DFT results

crystal; space group; method; remark; volume [Å³/atom]; measured
Pd3Te3Se; Cm; SevenNet-0 (machine-learned potential); doubtful: it relaxed to a cell whose proportions differ from the given one's by over 8%; 22.8; -
α-SnS; -; rev-vdW-DF2; -; 24.6; volume 24.54 Å³/atom (diffraction)
Zn2STe; I-42d; HSE06; -; 24.1; -
LaOBiS2; P4/nmm; SevenNet-0+D3(BJ) (machine-learned potential); -; 22.4; -
NiTi2; I4/mcm; PBEsol; -; 14.4; NiTi2 (Fd-3m): volume 14.94 Å³/atom (diffraction)
Ag5Na7Sb4O16; P2; r2SCAN; -; 13.1; -
Li4Rb4SeSTe2; I4mm; LDA; -; 26.6; -
ZnLiKTe2; I-4m2; r2SCAN; -; 28.7; -
Mg2Cd3Se3Te2; R3m; r²SCAN+rVV10; -; 30.0; -
Hf3N4; R-3m; r²SCAN+D3(BJ); -; 11.9; Hf3N4 (I-43d): volume 10.75 Å³/atom (diffraction)
ScTa2Ru; Immm; PBEsol; -; 17.0; -
Au2CsP; Cmcm; r2SCAN; -; 31.6; -
Cu3AlNi; Cm; PET-OMat-S (machine-learned potential); -; 12.2; -
Ta2PtGe2; C2/m; HSE06; -; 16.4; -
Pd2Sc2Ge; C2/c; PET-OMat-S (machine-learned potential); -; 18.0; -
Ga6NP3As2; Pm; r2SCAN; -; 19.3; -
MgCaO4; P21/c; SevenNet-l3i5 (machine-learned potential); -; 11.4; -
Zr4NiBi2; I4/mcm; r2SCAN; -; 23.1; -
Ga3AlNi2Y2; Cm; r2SCAN; -; 17.3; -
Bi3La; I4/mmm; PBEsol; -; 30.3; -
Cu12WZn2; C2/m; PBEsol; -; 12.0; -
GaAl2Ir2La2; C2/m; PET-OMAD-S (machine-learned potential); -; 20.3; -
In2ScSe4; R-3m; LDA; -; 26.4; -
FeDySi; P4/nmm; MACE-MPA-0 (machine-learned potential); -; 17.5; -